PdPtSi4 (Fdd2) was studied in HSE06 (remark: doubtful: the k-mesh, or the interpolation on it, may be too coarse), where its density of states within about 0.4 eV of the Fermi level equals 0.267 states/eV per atom.
A neutral Ba-on-Ta antisite in Ba3ScTa2O9 (P-3m1) (30-atom cell) was studied in r2SCAN, where its density of states within about 0.4 eV of the Fermi level equals 0.225 states/eV per atom.
Within PBEsol, P substituting for S (8-fold site) in NpS2 (P4/nmm) (1 in 16) is found to have a density of states within about 0.4 eV of the Fermi level of 1.835 states/eV per atom, a spin polarisation near the Fermi level of 89.63 %, a net spin moment of the cell of 28.84 μB and a largest spin moment on one atom of 3.289 μB.
Within mBEEF, BaBi4O6Cl2 (I4/mmm) is found to have a density of states within about 0.4 eV of the Fermi level of 0.127 states/eV per atom.
Zn at the Ga position in GaTa2C (R3m, #160) (doped with 25% zinc) was studied in rSCAN, where its density of states within about 0.4 eV of the Fermi level equals 0.294 states/eV per atom.
Within HSE06, Co (Fm-3m) is found to have a density of states within about 0.4 eV of the Fermi level of 0.439 states/eV per atom, a spin polarisation near the Fermi level of -64.15 % and a largest spin moment on one atom of 1.989 μB. In the lab, Co (cubic close-packed (fcc), nanocrystalline, Fm-3m) shows an ordered moment of 1.8 μB (film, 21.6 nm, for Co, 300 K, SQUID magnetometry).
Within r2SCAN+SOC, BiPt2Sb (P-6m2, #187) is found to have a density of states within about 0.4 eV of the Fermi level of 0.477 states/eV per atom.
S substituting for Se (3-fold site) in ScSe5 (Cmcm) (1 in 30) was studied in HSE06+D3(BJ) (remark: doubtful: the cells may differ in a second way, such as a distortion that only some of them made, so their differences needn't come from the stated change), where its density of states within about 0.4 eV of the Fermi level equals 0.298 states/eV per atom.
Ta at the Mo position in Cr3Si-type SnMo3 (1 of 24 replaced) was studied in HSE06, where its density of states within about 0.4 eV of the Fermi level equals 0.459 states/eV per atom.
Si at the Al position (site 1 of 2) in Al2NiRh (P4/mmm, #123) (1 of 12 replaced) was studied in r2SCAN, where its density of states within about 0.4 eV of the Fermi level equals 0.471 states/eV per atom.
A Zn substitutional (site 2 of 2) in 4H-Ag (P63/mmc, #194) (1 of 36 replaced) was studied in MS1, where its density of states within about 0.4 eV of the Fermi level equals 0.257 states/eV per atom.
Within WC, Nb5V3C3N5 (P3m1) is found to have a density of states within about 0.4 eV of the Fermi level of 0.520 states/eV per atom.
Within HSE06, InSrBa2 (P4mm, #99) is found to have a density of states within about 0.4 eV of the Fermi level of 0.994 states/eV per atom.
Within PBEsol, Al5In (P2/m, #10) (remark: doubtful) is found to have a density of states within about 0.4 eV of the Fermi level of 0.370 states/eV per atom.
Within rev-vdW-DF2, V2Se (P4/nmm, #129) is found to have a density of states within about 0.4 eV of the Fermi level of 0.793 states/eV per atom.
Within optB88-vdW, a neutral Sn-on-Te antisite defect in SnHfS2Te2 (P-3m1, #164) (24 atoms/cell) is found to have a density of states within about 0.4 eV of the Fermi level of 0.487 states/eV per atom.